DFT results

1. Y3Pd3Ag2 (P63/mcm): BEEF-vdW calculated electronic band gap 0.00 eV
2. La5As4Bi (R-3m): r2SCAN meta-GGA enthalpy of formation -1.73 eV per atom
3. Cr2Pd4AgAu (I4/mmm): r2SCAN meta-GGA calculated density 11.24 g/cm3, mean nearest-neighbour distance 2.770 Å, cell length a 5.692 Å, lattice parameter c 7.614 Å, mean separation ⟨d⟩ between gold and its 12 closest neighbors 2.795 Å, mean separation ⟨d⟩ between silver and its 12 closest neighbors 2.795 Å
4. Cs3NbO8 (I-42m): r2SCAN meta-GGA cell length a 7.438 Å, lattice parameter c 8.280 Å; vs experimental value: a = 7.395 Å (powder X-ray diffraction)
5. TiS2 (R3m), 2D sheet, 5L: rev-vdW-DF2 (remark: doubtful) work function 6.22 eV
6. RuIr2Cu2Al4 (C2), Au_{Ru} center, 1/4 substitution: DFT (PBEsol) substitutional energy 0.06 eV
7. NiCuSn2 (Pmma), Vac_{Ni}^× center, 32-atom cell, chemical potentials of the pure elements: BLYP (remark: doubtful: it includes the strain energy of another functional's geometry) E_form -0.13 eV
8. Zr3C2O (C2/m), (0 1 0) face, slab thickness = 14.7 Å: r2SCAN meta-GGA mean nearest-neighbour distance 2.252 Å, z_max − z_min of the slab's atomic positions 13.15 Å, minimum distance between any two atoms 2.182 Å
9. Mg4Ga2BiSbN8 (Pm): DFT (PBEsol) bulk modulus K 128 GPa
10. Mo2SSeTe2 (Cm), 2D sheet, 4L: r2SCAN+D3(BJ) (remark: doubtful) electron affinity 4.47 eV
11. Ba8ZnGa2 (C2/m): r2SCAN meta-GGA Θ_D (elastic) 128.2 K
12. 9R-BaRuO3, Na_{Ba} center (site 2 of 2), 1/6 substitution: HSE06 hybrid DFT (remark: doubtful: the cell isn't fully relaxed) density of states within about 0.4 eV of the Fermi energy 0.337 states/eV per atom
13. NiAu4Zn3 (P4/mmm): HSE06 hybrid DFT density of states within about 0.4 eV of the Fermi energy 0.278 states/eV per atom
14. Ti2InN (P63/mmc), Rh substituting for In, 1 in 8: optPBE-vdW density of states within about 0.4 eV of the Fermi energy 0.536 states/eV per atom
15. Fr2Ga3 (Fmmm), In_{Ga} center (5-fold site), 1/18 substitution: r2SCAN meta-GGA substitutional energy 0.02 eV
16. LiCrSe2 (P-3m1), (10-10) surface, 9.5 Å film: r2SCAN meta-GGA electron affinity 5.22 eV
17. Fe4Si5Ge3 (C2): TPSSh energy relative to the composition-weighted average of FeGe2 and FeSi2 in their P42/mnm forms 15.96 meV per atom
18. NbW2 (Cmmm), (0 1 0) face, slab thickness = 13.5 Å: HISS work function 4.74 eV
19. PtCu4 (I4/mmm): SevenNet-l3i5 (machine-learned potential) (remark: doubtful: it relaxed to a cell whose proportions differ from the given one's by over 8%) G_VRH 50.87 GPa, Young's modulus (Voigt–Reuss–Hill average) 138.2 GPa, elastic stiffness coefficient c11 235.9 GPa, elastic stiffness coefficient c12 117.5 GPa, elastic stiffness coefficient c13 150.1 GPa, elastic stiffness coefficient c33 170.0 GPa
20. Sc4Rh7Ge6 (Im-3m), Al_{Ge} center, 1/12 substitution: r2SCAN+SOC density of states within about 0.4 eV of the Fermi energy 0.425 states/eV per atom
21. MgNiAu6 (P4/mmm), Ca_{Mg} center, 1/4 substitution: mBEEF density of states within about 0.4 eV of the Fermi energy 0.474 states/eV per atom
22. MnWO4 (P-1): PBEsol+DMFT max. long-lived d moment (PM state) 4.764 μ_B, max. instantaneous d moment 4.789 μ_B
23. CaMg8Al4 (C2/m), neutral Mg vacancy (12-fold site), 26-atom cell: TM density of states within about 0.4 eV of the Fermi energy 0.421 states/eV per atom
24. CrNiN2 (I-42d), (110) surface, 7.6 Å film: r2SCAN meta-GGA (remark: doubtful) density of states within about 0.2 eV of the Fermi energy 0.260 states/eV per atom, spin polarization near the Fermi level 44.20 %, largest atomic spin magnetic moment 1.461 μ_B
25. MgZnC2N4 (P2/m): HSE06 hybrid DFT calculated density 3.252 g/cm3, mean nearest-neighbour distance 1.464 Å, mean separation ⟨d⟩ between magnesium and its 6 closest neighbors 2.194 Å, mean separation ⟨d⟩ between zinc and its 6 closest neighbors 2.197 Å
26. Sn7ZnO8 (Amm2), Vac_{Sn}^× center (site 5 of 5), supercell of 32 atoms: HSE06+D3(BJ) calculated largest eigenvalue gap in the neighborhood of the Fermi level 1.198 eV, calculated HOMO-LUMO gap 0.222 eV
27. TaPd3 (Pmmn), (0 0 1) face, slab thickness = 9.7 Å: r2SCAN meta-GGA mean nearest-neighbour distance 2.685 Å, z_max − z_min of the slab's atomic positions 7.995 Å, minimum distance between any two atoms 2.663 Å
28. AgP2BiSe6 (R-3): DFT-LDA directionally averaged hole effective mass (harmonic mean) 1.656 mₑ
29. SnGe4Si (Pm), Vac_{Sn}^× center (next to 4 Ge), 24-atom cell, chemical potentials of the pure elements: HSE06 hybrid DFT (remark: doubtful: it includes the strain energy of another functional's geometry) E_form 2.59 eV
30. La5PtZn4 (P4/mmm), (110) surface, 7.8 Å film: DFT (PBEsol) (remark: doubtful: the cells may differ in a second way, such as a distortion that only some of them made, so their differences needn't come from the stated change) surface energy σ 0.91 J/m2
31. GaAlSeS (P3m1): r2SCAN meta-GGA CBM effective mass 0.56 mₑ
32. K2HOBr (P21/m), (100) surface, 6.3 Å film: SG4 electron affinity 1.00 eV